Computed values

With PET-OMAD-S (machine-learned potential), we obtain for CNbTa in P3m1 an elastic tensor component C44 of 67.66 GPa, a Voigt-Reuss-Hill Poisson ratio ν_VRH of 0.312, a longitudinal wave velocity of the polycrystalline aggregate of 5.344 km s⁻¹, a transverse wave speed cT in a polycrystalline solid of 2.792 km s⁻¹ and a θD from the mean sound velocity of 388.6 K.

With PBEsol, we obtain for GeO4Sn(010) surface in P2_1/c (9.8 Å film) an E_vac − E_VBM of 7.70 eV.

Calculations on a neutral missing In atom in In2Pt in Fm-3m (24-atom cell) with PBEsol yield a D(E) averaged from about 0.4 eV below to about 0.4 eV above EF of 0.386 states/eV per atom.

Calculations on CaISbSr(110) surface in P4/mmm (16.5 Å film) with r²SCAN+D3(BJ) yield a computed Eg of 0.59 eV.

With PBEsol, we obtain for GeMg4N8Si2Sn in P1 an electron band mass of 0.30 m₀.

With HSE06@PBE, we obtain for a two-dimensional structure of HgPbTe2 in R3m (2 layers) (remark: doubtful) an electron affinity χ of 4.55 eV.

With PBE, we obtain for a (001) thin film of iron (Fe) (about 10 Å thick, with Co for the outermost Fe) a work function Φ of 4.10 eV.

Calculations on BiCdClO2 in P2_1/m with r²SCAN+D3(BJ)-ATM yield a volume per atom of 18.7 Å^3/atom. When it is measured, the volume is 18.65 Å³/atom (293 K, diffraction).